[r²SCAN+rVV10] Cd3TeO5 in P21: volume = 14 Å³/atom
[optB86b-vdW] Cu2GeSb2S6 in I-42m: volume = 24 Å³/atom
[r2SCAN] AlPO4 in P-6: volume = 16 Å³/atom [measured: AlPO4 (P3121): volume = 12.86 Å³/atom (diffraction)]
[r²SCAN+rVV10] MgB2C2 in Pnnm: volume = 9 Å³/atom
[r²SCAN+rVV10] Ni2SeS in P-6m2: volume = 15 Å³/atom
[r²SCAN+U] Mn2F5 in Cmcm: volume = 15 Å³/atom
[r2SCAN] CaUO4 in Pca21: volume = 14 Å³/atom
[r²SCAN+rVV10] PtRh2Se5 in P-1: volume = 19 Å³/atom
[r2SCAN] Lu2MoO5 in I4/m: volume = 13 Å³/atom
[r²SCAN+rVV10] Pb2F3 in Pm: volume = 17 Å³/atom
[r2SCAN] LaAl4Si3 in C2/m: volume = 21 Å³/atom
[r²SCAN+rVV10] CaY2Te4 in P2/m: volume = 34 Å³/atom
[r²SCAN+U] Na2NiIn2O5 in R3m: volume = 12 Å³/atom
[HSE06] BaCu3NbO5 in P-1: volume = 14 Å³/atom
[r²SCANh] NaTlTa2O6 in Pnma: volume = 15 Å³/atom
[r2SCAN] PdAl2O4 in Imma: volume = 10 Å³/atom